DFT results

In the lab, Cs3Sb2I9 (P-3m1) shows a = 8.42, c = 10.386 Å. Within vdW-DF3-opt2, layered cesium antimony iodide is found to have an a of 8.351 angstrom and a unit-cell edge length c of 10.333 angstrom.

Within r²SCAN+D3, monoclinic boron sulfide is found to have an a of 3.977 angstrom, a cell length b of 10.725 angstrom, a unit-cell edge length c of 18.722 angstrom and a crystallographic angle β of 97.66 degrees.

As measured, Cs2SO4 (Pnma) has a = 6.26 Å (oP28, on the paper's own axes). beta-cesium sulfate was studied in DFT-r2SCAN, where its a equals 8.292 angstrom, its cell length b equals 6.271 angstrom and its unit-cell edge length c equals 10.975 angstrom.

When Tm2ZnS4 (Pnma) is measured, a = 13.308, b = 7.769, c = 6.285 Å (diffraction, on the paper's own axes). olivine Tm₂ZnS₄ was studied in DFT-r2SCAN, where its a equals 13.309 angstrom, its cell length b equals 7.743 angstrom and its unit-cell edge length c equals 6.256 angstrom.

Measurements on Cu2ZnSiS4 (Pmn21) find a = 7.437, b = 6.4, c = 6.139 Å (296 K, diffraction, on the paper's own axes). Cu2ZnSiS4 (Pmn21) was studied in r²SCAN+D3, where its a equals 7.267 angstrom, its cell length b equals 6.371 angstrom and its unit-cell edge length c equals 6.086 angstrom.

Ag1 Cs2 F4 (Cmce, orthorhombic) was studied in DFT-r2SCAN, where its a equals 14.311 angstrom, its cell length b equals 6.449 angstrom and its unit-cell edge length c equals 6.448 angstrom.

In the lab, YSb (Fm-3m) shows a = 6.163 Å (rock salt, powder XRD refinement). Within optB86b-vdW, rocksalt yttrium antimonide is found to have an a of 6.154 angstrom.

In the lab, Mg2Cu (Fddd) shows a = 5.284, b = 9.07, c = 18.25 Å (diffraction, on the paper's own axes). Within PBE+D3, Mg2Cu (Fddd) is found to have an a of 5.169 angstrom, a cell length b of 8.859 angstrom and a unit-cell edge length c of 18.007 angstrom.

In experiments on HgSO4 (Pmn21), a = 6.572, b = 4.778, c = 4.812 Å (diffraction, on the paper's own axes). Within HSEsol, mercuric sulfate (Pmn2₁, orthorhombic) is found to have an a of 6.539 angstrom, a cell length b of 4.773 angstrom and a unit-cell edge length c of 4.823 angstrom.

In experiments on Cd1 S4 Sc2 (Fd-3m), a = 10.733 Å (spinel). Within DFT-HSE06, Cd1 S4 Sc2 (Fd3̄m, cubic) is found to have an a of 10.782 angstrom.

In experiments on LiFePO4 (Pnma), a = 10.337, b = 6.011, c = 4.695 Å (olivine, Pnma setting, X-ray powder diffraction, on the paper's own axes). LiFePO4 (Pnma) was studied in vdW-DF3-opt2, where its a equals 10.260 angstrom, its cell length b equals 5.990 angstrom and its unit-cell edge length c equals 4.682 angstrom.

In the lab, Ni3Si (Pm-3m) shows a = 3.5 Å (L1_2). β1-trinickel silicide was studied in PBE+D3, where its a equals 3.465 angstrom.

Within vdW-DF3-opt2, KInS2 (C2/c) is found to have an a of 11.003 angstrom, a cell length b of 11.003 angstrom, a unit-cell edge length c of 14.964 angstrom and a crystallographic angle β of 100.74 degrees.

In experiments on Zr3N4 (I-43d), a = 6.74 Å (cubic (c-Zr3N4)). Within BEEF-vdW, Th3P4-type zirconium(IV) nitride is found to have an a of 6.804 angstrom.

In the lab, CaFeSi2O6 (C2/c) shows a = 9.843, b = 9.007, c = 5.24 Å (1.4 K, powder neutron diffraction, on the paper's own axes). Within HSEsol, CaFeSi2O6 (C2/c) is found to have an a of 9.783 angstrom, a cell length b of 8.947 angstrom, a unit-cell edge length c of 5.219 angstrom and a crystallographic angle β of 104.80 degrees.

Experimentally, SrO (Fm-3m) has a = 5.16 Å (rocksalt, 298 K). Within r²SCAN+rVV10, rocksalt strontium oxide (Fm3̄m, cubic) is found to have an a of 5.140 angstrom.

In the lab, Cs1 O6 Os2 (Fd-3m) shows a = 10.149 Å (β-pyrochlore). Within DFT-PBE, Cs1 O6 Os2 (Fd3̄m, cubic) is found to have an a of 10.243 angstrom.

When EuSe2 (I4/mcm) is measured, a = 6.396, c = 7.859 Å (tetragonal, single crystal, 273 K, single-crystal X-ray diffraction). EuSe2 (I4/mcm) was studied in PBE0, where its a equals 6.406 angstrom and its unit-cell edge length c equals 7.894 angstrom.

In experiments on YbSe (Fm-3m), a = 5.93 Å. rock-salt YbSe (Fm-3m) was studied in HSEsol, where its a equals 5.880 angstrom.

Experimentally, CuGaTe2 (I-42d) has a = 6.013, c = 11.93 Å (chalcopyrite, 298 K). Within PBE0, chalcopyrite CuGaTe2 (I-42d) is found to have an a of 6.059 angstrom and a unit-cell edge length c of 12.012 angstrom.

Measurements on Cu1 Dy1 Ge1 (P63mc) find a = 4.231, c = 7.179 Å (polycrystal, 300 K, powder XRD). Within RPBE, Cu1 Dy1 Ge1 (P6₃mc, hexagonal) is found to have an a of 4.289 angstrom and a unit-cell edge length c of 7.421 angstrom.

As measured, ZrB2 (P6/mmm) has a = 3.169, c = 3.53 Å. Within r²SCANh, AlB2-type zirconium diboride is found to have an a of 3.164 angstrom and a unit-cell edge length c of 3.543 angstrom.

In experiments on Pt2Si (I4/mmm), a = 3.933, c = 5.91 Å (tetragonal). tetragonal diplatinum silicide was studied in revPBE, where its a equals 3.986 angstrom and its unit-cell edge length c equals 6.036 angstrom.

Within DFT (LDA), Al4 B14 Ba6 O33 (P1̄, triclinic) is found to have an a of 6.941 angstrom, a cell length b of 13.667 angstrom, a unit-cell edge length c of 14.509 angstrom, an interaxial angle alpha of 86.03 degrees, a crystallographic angle β of 89.31 degrees and an angle between the a and b axes of 83.30 degrees.